Calculated properties

cubic BaZrO3 [Pm-3m]
functional: HSE06
calculated minimum direct energy gap: 4.921 eV
lab value: smallest direct gap = 4.86 eV (cubic perovskite, UV-visible transmittance)